ZrSn2O6 (Cmmm); DFT (r2SCAN); mean atomic volume: 12.4 Å³/atom
Li4Au2InSn (P-4m2); DFT (r2SCAN); mean atomic volume: 17.0 Å³/atom
AgGe2P3 (Imm2); r2SCAN+rVV10; mean atomic volume: 20.7 Å³/atom
Cu2Si (copper silicide) (P6_3/mmc); DFT (r2SCAN); mean atomic volume: 12.3 Å³/atom
intermetallic Ca4TlPb3 (R-3m); DFT (r2SCAN); mean atomic volume: 29.8 Å³/atom
In2GeTe3 (Immm); DFT (r2SCAN); mean atomic volume: 29.0 Å³/atom
Sr3La2Al2O7(O2)2 (C2/c); DFT (r2SCAN); mean atomic volume: 13.0 Å³/atom
CoNi2Ga2Ge (cobalt nickel gallium germanide) (P2_12_12_1); DFT (r2SCAN); mean atomic volume: 12.2 Å³/atom
Cd4As2Br3 (Pa-3); r2SCAN+rVV10; mean atomic volume: 27.9 Å³/atom; vs experimental value: volume 27.95 Å³/atom (150 K, diffraction)
Li4B3C5 (P-6m2); DFT (r2SCAN); mean atomic volume: 7.3 Å³/atom
Sm2CuFeO6 (samarium copper iron oxide) (P2_1/c); r2SCAN+U; mean atomic volume: 11.4 Å³/atom
HgCdP4 (mercury cadmium phosphide) (Pc); DFT (r2SCAN); mean atomic volume: 23.2 Å³/atom
orthorhombic CaFeO3; r2SCAN+U; mean atomic volume: 10.7 Å³/atom
Ti2MnCo3Sb3 (titanium manganese cobalt antimonide) (Imm2); DFT (r2SCAN); mean atomic volume: 16.8 Å³/atom
NiGe2SiO7 (P1); DFT (PBEsol); mean atomic volume: 10.4 Å³/atom
NaPb2Mg2V3O12 (I4_1/acd); r2SCAN+U; mean atomic volume: 12.9 Å³/atom
WC-type MoN (P-6m2); r2SCAN+rVV10; mean atomic volume: 10.0 Å³/atom; vs experimental value: MoN (P63mc): volume 10.01 Å³/atom (diffraction)
Be3CoS4 (beryllium cobalt sulfide) (P3m1); DFT (r2SCAN); mean atomic volume: 15.2 Å³/atom
LuHfIr6Te4 (P-3m1); r2SCAN+D4; mean atomic volume: 20.3 Å³/atom
chalcopyrite ZnSiAs2; r2SCAN+rVV10; mean atomic volume: 21.2 Å³/atom
MgAl4HfN6 (magnesium aluminum hafnium nitride) (Cm); DFT (r2SCAN); mean atomic volume: 11.4 Å³/atom
BaZn2(AsO4)2 (R-3); DFT (r2SCAN); mean atomic volume: 13.1 Å³/atom; vs experimental value: BaZn2(AsO4)2 (P21/c): volume 15.90 Å³/atom (diffraction)
ThRu3B (thorium ruthenium boride) (Pm-3m); DFT (r2SCAN); mean atomic volume: 15.2 Å³/atom
Cs2Tl2PdSn2Te9 (P4/mbm); r2SCAN+rVV10; mean atomic volume: 35.1 Å³/atom